Calculated properties

* (110) Sn2ZnAg6 surface (space group Immm, No. 71), 8.5 Å film: r²SCAN E_surf 0.49 J/m²
* Bi2Sr2O2S3 (space group C2/m, No. 12): HSE calculated width of the largest electronic gap close to EF 2.104 eV, calculated ε(lowest unoccupied) − ε(highest occupied) 2.104 eV
* Chevrel-phase Mo3Te4, Cr substitutional on Mo, 1 in 12: LDA calculated width of the largest electronic gap close to EF 0.505 eV, calculated ε(lowest unoccupied) − ε(highest occupied) 0.034 eV [measured: undoped Mo3Te4 (hR15, R-3): band gap = 0 eV (a metal, no gap)]
* Nb15Ti (space group Pm-3m, No. 221), neutral Nb vacancy defect (site 2 of 4), 32-atom cell: r²SCAN average nearest-neighbor outward relaxation at the defect site -0.161 Å, maximum atomic displacement in the host lattice 0.161 Å
* (010) CuNiYLa surface (space group Amm2, No. 38), 11.3 Å film: GGA-PBEsol electronic density of states near the Fermi level (within about 0.2 eV) 0.857 states/eV per atom
* Zr3TiN4 (space group I4/mmm): r²SCAN electronic density of states near the Fermi level (within about 0.4 eV) 0.397 states/eV per atom
* GaNiPt2 (space group P4/mmm, No. 123), neutral Pt vacancy defect, 32-atom cell: r²SCAN electronic density of states near the Fermi level (within about 0.4 eV) 0.790 states/eV per atom
* RuSi4P4 (space group P1, No. 1), Pb substitutional on Si (site 2 of 4), 1 in 16: MS-PBEl (remark: doubtful: it includes the strain energy of another functional's geometry) substitution energy E_sub 1.87 eV
* YRh2Ga2, (100) film, about 8 Å thick (on the ordered crystal's own axes), with Al for the outermost Ga: HSE calculated Eg 0.00 eV
* (100) RhNb surface (space group Pmma, No. 51), 13.6 Å film: GGA-PBEsol E_vac − EF 4.34 eV
* copper stannate (space group R-3, No. 148): TASK calculated Eg 0.00 eV
* PtPd2Ge4 (space group R-3m), (11-20) surface, 9.8 Å film: optB88-vdW E_vac − EF 4.54 eV
* (10-11) Sn4Pt2Rh surface (space group R-3m, No. 166), 7.2 Å film: HSE (remark: doubtful: it includes the strain energy of another functional's geometry) E_surf 0.89 J/m²
* sodium diselenide (space group P6_3/mmc, No. 194): LDA enthalpy of formation -0.87 eV/atom [measured: formation enthalpy = -193.9 kJ/mol (reaction calorimetry in liquid ammonia)]
* Ag4Cu3 (space group C2/m), (110) surface, 10.9 Å film: GGA-PBEsol E_surf 1.38 J/m²
* (110) AuPd4W surface (space group Pmmm, No. 47), 9.1 Å film: HSE electronic density of states near the Fermi level (within about 0.2 eV) 0.373 states/eV per atom
* EuHCl (space group P4/nmm): GGA-PBEsol highest spin moment of any atom 6.635 Bohr magnetons
* CdI2-type silicon disulfide, Nb substitutional on Si, 11.1% Nb: HSE06+D3(BJ) total spin magnetic moment of the cell 1 Bohr magnetons, highest spin moment of any atom 0.624 Bohr magnetons
* SnB2TiO6 (space group R-3, No. 148), Bi substitutional on Ti, 1 in 4: BEEF-vdW total spin magnetic moment of the cell 0.999 Bohr magnetons, highest spin moment of any atom 0.366 Bohr magnetons
* Si11C (space group P-4m2, No. 115), P substitutional on Si (site 4 of 6), 1 in 44: r²SCAN electronic density of states near the Fermi level (within about 0.4 eV) 0.123 states/eV per atom
* La2Ru2Ga2C (space group C2/m): GGA-PBEsol lowest Γ-point phonon frequency excluding acoustic modes (imaginary reported as negative) 92.08 cm⁻¹
* Al4Ga2InN7 (space group R3m, No. 160), neutral N vacancy defect (site 4 of 7), 42-atom cell, from the pure elements: GGA-PBEsol E_f 4.49 eV
* MgRuSi4 (space group Fmmm), neutral Si interstitial, 24-atom cell, from the pure elements: LDA (remark: doubtful: it includes the strain energy of another functional's geometry) E_f 2.04 eV
* Mg2Cd3Se2Te3 (space group Cm): PET-MAD-S 1.6 (machine-learned potential) V/N 31.6 Å³/atom